- Zn3SO2 (space group Cmc21), (110) face, film thickness 5.1 Å: AM05 (remark: doubtful: it includes the strain energy of another functional's geometry) surface energy σ 0.72 J/m²
- ordered In0.5Ga0.5Se0.5Te0.5 (space group R3m), I substitutional on Te (ITe), 1 out of 7: PBE+D3(BJ) ΔE_sub 0.62 eV
- SnPb3Se2Te2 (space group I4/mmm): vdW-DF2 computed energy gap 0.00 eV
- InGaNAs (space group P3m1), (11-20) face, film thickness 5.4 Å: DFT (PBEsol) surface energy σ 0.19 J/m²
- ordered Hf0.5Ti0.5C (space group P4/mmm), neutral Ti on the Hf site (TiHf), 32-atom cell, μi = μi(pure element): DFT (PBEsol) defect formation enthalpy ΔHf 0.19 eV
- SnGeSTe (space group R3m), (11-20) surface, 4.1 Å film: PET-OMAD-S (machine-learned potential) surface energy σ 0.23 J/m²
- SrLa (space group P-6m2): DFT (PBEsol) cell parameter a 3.852 angstrom, lattice constant c 6.434 angstrom, crystallographic density Dx 4.549 g/cm^3, mean nearest-neighbour distance 3.852 angstrom, smallest interatomic separation 3.852 angstrom
- 4H-tin disulfide, two-dimensional structure, 1 layer thick: DFT (LDA) IP 6.92 eV [experimental value: SnS2 (P-3m1): ionisation energy 6.44 eV (single crystal, 300 K, slight surface contamination, possible band bending, XPS)]
- NbSnS4, two-dimensional structure: WC (remark: doubtful) DOS within ~0.4 eV of EF 0.347 states/eV per atom
- vacancy-ordered double perovskite rubidium hexachloroplatinate, neutral vacancy on the Pt sublattice (VPt), 36-atom cell, μi = μi(pure element): SevenNet-0 (machine-learned potential) defect formation enthalpy ΔHf 5.12 eV
- PtTe (space group R-3m), sheet, 1 layer: rev-vdW-DF2 DOS within ~0.2 eV of EF 0.610 states/eV per atom
- WTiTe4 (space group P-6m2), Bi substitutional on Te (BiTe) (next to 3 Ti), x_Bi = 25%: DFT (LDA) (remark: doubtful: the average over energy may be far from the value at the Fermi level itself, and can even change the other way) DOS within ~0.4 eV of EF 0.420 states/eV per atom
- W2Re (space group Fmmm), (001) face, film thickness 13.3 Å: DFT (PBEsol) surface energy σ 3.65 J/m²
- MgCdZnO3 (space group P1), N substitutional on O (NO) (next to 1 Cd and 3 Mg), 1 out of 12: HSEsol computed E_gap (HOMO-LUMO) 1.551 eV, total spin magnetic moment of the cell 1 μ_B, maximum atom-resolved spin moment 0.512 μ_B
- rhombohedral BiFeO3 (space group R3c): hybrid DFT (HSE06) computed widest gap in the density of states around EF 3.495 eV, computed E_gap (HOMO-LUMO) 3.495 eV, maximum atom-resolved spin moment 3.928 μ_B [experimental value: ordered moment 3.9 μB (for Fe, give or take 0.2, including the spin that spreads onto neighbouring oxygen, at 5 K, by inelastic neutron scattering, on a single crystal)]
- Ga2TeSe (space group P63mc), sheet, 4 layers: r2SCAN+D3(BJ) (remark: doubtful) me* 0.16 m_e
- α-germanium, (111) face, film thickness: 16.6 Å, termination: H: HSE03 computed energy gap 0.68 eV
- ordered LiZnAs0.25P0.75 (space group P-43m): DFT (PBE) vL (polycrystal) 5.681 km/s, transverse wave speed cT in a polycrystalline solid 3.519 km/s, Debye characteristic temperature from elastic data 455.6 K
- Co3Fe (space group Pm-3m), neutral vacancy on the Fe sublattice (VFe), in the iron-rich limit, using a cell of 32 atoms: SevenNet-l3i5 (machine-learned potential) defect formation enthalpy ΔHf 1.87 eV
- ordered Hf0.25Ti0.75N (space group R-3m): DFT (LDA) DOS within ~0.4 eV of EF 0.396 states/eV per atom
- Al3PAs2 (space group I-4m2), (100) face, film thickness 10.0 Å: r2SCAN+D3(BJ) IP 5.68 eV
- cubic dititanium carbide, (001) face, film thickness 8.5 Å: DFT (PBEsol) surface energy σ 2.15 J/m²
- MgNi2Ga (space group Fm-3m), (110) face, film thickness 8.3 Å: DFT (PBEsol) work function Φ 4.27 eV
- NaBiTe2 (space group R3m), (11-20) surface, 10.5 Å film: DFT (LDA) E_vac − E_CBM 4.28 eV